{"formula": "rock-salt MgO", "xc": "DFT (LDA)", "mean atomic volume [Å^3/atom]": 9.0, "experiment": "volume 9.34 Å³/atom (diffraction)"}
{"formula": "AgRhCo4Al6", "sg": "I4/mmm", "xc": "hybrid DFT (HSE06)", "mean atomic volume [Å^3/atom]": 12.3}
{"formula": "Ir3Zn", "sg": "P-6m2", "xc": "HSE12", "mean atomic volume [Å^3/atom]": 13.9}
{"formula": "Mg3Y6Cu2Ni", "sg": "Cmmm", "case": "ε_biax = -1% in the (010) plane", "xc": "DFT (r2SCAN)", "mean atomic volume [Å^3/atom]": 23.9}